MACE-MPA-0 (machine-learned potential) predicts that orthorhombic ordered NiGe0.25Si0.75 [Amm2] ((001) plane strained biaxially by +1.5%) has a volume of 12 Å^3/atom.
rVV10 predicts that Ge2Au2Te5 [P-3m1] has a volume of 27 Å^3/atom.
GGA-PBE gives Ta3MoSe8 [Immm] (at 20 GPa) a calculated band gap of 0.0 eV.
optB86b-vdW predicts that orthorhombic ordered Ga0.75Al0.25As [Amm2] (under +2.25% shear between [100] and [010]) has a calculated band gap of 0.5 eV. When Ga0.75Al0.25As (alloy, F-43m) is measured, the band gap is 1.81 eV (film, 300 K, direct, reflectivity).
GGA-PBE gives orthorhombic Cu2FeSn [Amm2] a magnetic moment of 0.6 μB per atom.
GGA-PBEsol predicts that rhombohedral AgVSe2 [R-3m] (remark: not the ground state) has a ρ_calc of 6.948 g/cc, a mean nearest-neighbour distance of 2.616 angstrom, a lattice parameter a of 3.561 angstrom, a lattice constant c of 20.68 angstrom and an average Ag-site bond length (6 nearest neighbors) of 2.832 angstrom.
GGA-PBEsol predicts that orthorhombic ordered Zr0.25Ti0.75Si [Pmm2] (remark: doubtful) has a DOS within ~0.2 eV of E_F of 0.477 states/eV per atom.
GGA-PBE gives ilmenite TiFeO3 [R-3] a volume of 11 Å^3/atom. Experiment gives it a volume of 10.53 Å³/atom (diffraction).
GGA-PBEsol predicts that monoclinic Cu2CdSnO4 [C2/m] ((001) plane strained biaxially by +1%) has a volume of 14 Å^3/atom.
r²SCAN gives cubic Pb3HgVP4 [P-43m] (at 8 GPa) a volume of 24 Å^3/atom.
MACE-MPA-0 (machine-learned potential) predicts that Tl2ZnSiS4 [C2/m] has a compression modulus of 27 GPa.
GGA-PBEsol gives gamma′-TaCo3 (at 4.5 GPa) a lattice parameter a of 3.569 angstrom, a ρ_calc of 13.07 g/cc, a mean nearest-neighbour distance of 2.523 angstrom, a smallest first-neighbour distance of cobalt of 2.523 angstrom, a maximum first-shell bond length around cobalt of 2.523 angstrom and a volume change of -1.578 %. Measurements on TaCo3 (Pm-3m) at ambient pressure find a = 3.647 Å (295 K). Measurements on TaCo3 (α, Cu3Au type, Pm-3m) at ambient pressure find a density of 12.25 g/cm³ (X-ray density, metastable phase, X-ray diffraction).
GGA-PBE gives rhombohedral ordered Ta0.5Nb0.5C [R-3m] ((0001) plane strained biaxially by +2.4%) a strain along the (0001) plane normal of -1.678 %.
r²SCAN predicts that rhombohedral AlB4N5 [R3m] has a harmonic mean of the directional hole effective masses of 0.958 mₑ.
GGA-PBEsol gives orthorhombic AuSn2Sb2 [C222] (uniaxial [100] strain of -2.25%) a volume of 25 Å^3/atom.
r²SCAN predicts that hexagonal La2In [P6_3/mmc] has a volume of 33 Å^3/atom.